Calculated properties

With LDA, we obtain for BaZnBi₂ in I4/mmm a calculated band gap of 0.0 eV. Measurements on BaZnBi2 (I4/mmm) find a band gap of 0 eV (a metal, no gap).

Calculations on urea phase IV (CH₄N₂O) (at 0.5 gigapascals) with vdW-DF3-opt2 yield a calculated band gap of 5.3 eV.

With HSE06, we obtain for Sc₂In₂As₃F₃ in C2 a calculated band gap of 0.9 eV.

Calculations on MnCoPdAu₆ in Cm with HSE06 yield a calculated band gap of 0.0 eV.

With LDA (VWN), we obtain for lead disulfide (PbS₂) in P6₃mc (keeping the SnS₂ lattice) (remark: doubtful: the gap is so narrow that the bands may be crossed or inverted) a calculated band gap of 0.0 eV.

Calculations on BaMnNiP₂ in I4̄m2 (applied [001]–[100] shear of +4.5%) with r²SCAN yield a calculated band gap of 0.0 eV.

Calculations on Ti5Ru6Al in Immm with HSE12 yield a calculated band gap of 0.0 eV.

Calculations on IrAg6 in I4/mmm with HSE06 yield a calculated band gap of 0.0 eV.

With HSE06, we obtain for Nb₂Ti₃Cu₄ in P3̄m1 a calculated band gap of 0.0 eV.

With HSE06, we obtain for Rh₂CoAgAl₄ in R3̄m a calculated band gap of 0.0 eV.

With HSE06, we obtain for RuSe4 in C2/m (+3% biaxial strain in the (001) plane, other dimensions held) a calculated band gap of 0.0 eV.

Calculations on Bi4SiS4 in Cc with HSE06 yield a calculated band gap of 0.0 eV.

Calculations on Y₃LuS₄Te₂ in P1̄ (P1̄ atomic arrangement with 36% mixed pairs) with HSE06 yield a calculated band gap of 2.6 eV.

Calculations on MgZr₂Mo in P4/mmm with revTPSS yield a calculated band gap of 0.0 eV.

With rVV10, we obtain for In₂Ge₃S₃Te₃ in R3m a calculated band gap of 0.0 eV.

With PBEsol, we obtain for InAl₂P₃ in C2/m (at 1.5 gigapascals) a calculated band gap of 0.4 eV.

Calculations on Sn₅S₂Se₄Te₄ in P3m1 with r2SCAN+D3(BJ) yield a calculated band gap of 0.0 eV.

Calculations on CeAsSb in P4/nmm (on the lattice of UAsSb) with HSE06 yield a calculated band gap of 0.0 eV.

Calculations on As2OS2 in C2/m with HSE06+D3 yield a calculated band gap of 2.2 eV.

Calculations on Sc₂In₂GaN₅ in R3̄m with evGW0@r2SCAN yield a calculated band gap of 2.7 eV.

With PBEsol+DMFT, we obtain for GeNbF6 in Fm-3m a calculated band gap of 1.1 eV.

With r²SCAN, we obtain for Y₂TaCo₂ in Immm ((001) plane strained biaxially by +3%, remaining dimensions unchanged) a calculated band gap of 0.0 eV.

Calculations on SrAuGe₂ in Cmcm with PBEsol yield a calculated band gap of 0.0 eV.

With r2SCAN+D3(BJ), we obtain for C₈H₆As₂O₂Te₄ in P1̄ (at 1.5 gigapascals) a calculated band gap of 0.0 eV.